First-principles data

We ran MACE-MPA-0 (machine-learned potential) on cubic Cs2AgInBr6 and found that its volume is 36 Å3/atom.

When Pb2SeTe (R-3m) is calculated with PET-MAD-S 1.6 (machine-learned potential), the volume is 32 Å3/atom.

When Ba2HgCdO4 (P4/mmm) is calculated with PBEsol, the volume is 20 Å3/atom.

When Ta5VN3 (Cm) is calculated with PET-OMAD-S (machine-learned potential), the volume is 13 Å3/atom.

We ran PBEsol on Sr2Mn2O5 (Pbam) (+1.5% biaxial strain in the (010) plane) (remark: not the ground state) and found that its volume is 13 Å3/atom. In experiments on unstrained Sr2Mn2O5 (Pbam), the volume is 12.58 Å³/atom (diffraction).

When Ti2Mo2CN (I-4m2) (+1.2% biaxial strain in the (100) plane) is calculated with PET-OMAD-S (machine-learned potential), the volume is 13 Å3/atom.

We ran SCAN on ScTe (P63/mmc) (+3% uniaxial strain along [0001]) and found that its volume is 25 Å3/atom. Experiment gives unstrained ScTe (P63/mmc) a volume of 24.71 Å³/atom (293 K, diffraction).

When MnSn2O5 (Cmcm) is calculated with PBE+U, the volume is 14 Å3/atom.

When NbWS4 (P-6m2) (+1% uniaxial strain along [11-20]) is calculated with PBE+D3(BJ), the volume is 18 Å3/atom.

We ran rVV10 on PbSi2CGe2 (P3m1) and found that its volume is 20 Å3/atom.

We ran PW91 on NaBiTe2 (R-3m) and found that its volume is 34 Å3/atom.

When CoNiAl2 (P4/mmm) (-1.2% biaxial strain in the (100) plane) is calculated with EAM (force field), the volume is 11 Å3/atom.

We ran SevenNet-l3i5 (machine-learned potential) on MgIn2GeO6 (R3) and found that its volume is 12 Å3/atom.

When SnGe2Te3 (P4/mmm) (at 8 GPa) is calculated with PBE, the volume is 26 Å3/atom.

When Gd2Ni3Ga2 (Pmma) is calculated with PBE+U, the volume is 18 Å3/atom.

When α-CsPbI3 (Pm-3m) (at 1 GPa) is calculated with LDA, the volume is 45 Å3/atom. In experiments on CsPbI3 (Pnma) at ambient pressure, the volume is 47.46 Å³/atom (295 K, diffraction).

When HfZrTiO6 (P3m1) is calculated with PBEsol, the volume is 10 Å3/atom.

We ran PBEsol on Sr2RuNbO6 (I4/m) (+1.6% biaxial strain in the (001) plane) and found that its volume is 13 Å3/atom.

We ran LAK on hexagonal close-packed Ir (-2% biaxial strain in the (0001) plane) and found that its volume is 14 Å3/atom. When unstrained Ir (Fm-3m) is measured, the volume is 14.15 Å³/atom (diffraction).

We ran PBE on Sr2RhO4 (I4/mmm) and found that its volume is 14 Å3/atom.

We ran r2SCAN on KScCuO3 (Imm2) and found that its volume is 12 Å3/atom.

When ordered RuGe0.5Si0.5 (P21) (-1.6% uniaxial strain along [010]) is calculated with PBE, the volume is 14 Å3/atom.

We ran GFN1-xTB (tight binding) on CaF2-type CoSi2 and found that its volume is 14 Å3/atom. When it is measured, the volume is 12.87 Å³/atom (diffraction).

When Zr3Mo2N5 (R-3m) (-1.5% biaxial strain in the (0001) plane) is calculated with SCAN, the volume is 11 Å3/atom.

We ran optB88-vdW on pyrite-type SiO2 (Pa-3) (at 8 GPa) and found that its volume is 7 Å3/atom. In the lab, SiO2 (P3121) at ambient pressure shows a volume of 12.62 Å³/atom (diffraction).

We ran SevenNet-l3i5+D3(BJ) (machine-learned potential) on Zn4HfSiO8 (I-4) and found that its volume is 13 Å3/atom.

When TaSi5C6 (P3m1) is calculated with PBEsol, the volume is 11 Å3/atom.

When Nb5CN4 (P-6m2) (at 3 GPa) is calculated with PBEsol, the volume is 11 Å3/atom.

When zinc blende ZnS (+2% biaxial strain in the (001) plane) is calculated with LDA, the volume is 19 Å3/atom. As measured, unstrained ZnS (F-43m) has a volume of 20.51 Å³/atom (diffraction).

When ordered Ta0.2Nb0.8N (R-3m) (at 12 GPa) is calculated with PET-OMAD-S (machine-learned potential), the volume is 10 Å3/atom.

When stannite Cu2HgSiTe4 (I-42m) (-0.75% uniaxial strain along [110]) is calculated with PBE, the volume is 29 Å3/atom.

We ran PBE on ordered Ge0.75Si0.25O2 (P2) and found that its volume is 9 Å3/atom.